formula, space group, system, theory, remark, result, lab value
α′-Ag3In, -, -, HISS, -, volume 18.6 Å³ per atom, volume = 17.79 Å³/atom (diffraction)
TeS, P1, -, PET-OMat-S+D3(BJ) (machine-learned potential), -, volume 26.4 Å³ per atom, -
L12 TiCo3, -, -0.75% biaxial strain parallel to (001), r²SCAN, doubtful, lowest optical phonon at the zone centre (negative if imaginary) 185.3 cm⁻¹, -
orthorhombic HfZr2WN4, No. 25, -, HSEsol, -, calculated band gap 0.00 eV, -